First-principles data

When Sn3Y5 [#193] is calculated with r2SCAN, the formation energy is -0.9 eV/atom. Experiment gives it a formation enthalpy of -582.4 kJ/mol, or -0.7545 eV/atom (calorimetry).
When CrVO4 [Cc] is calculated with r2SCAN+rVV10, the formation energy is -2.5 eV/atom.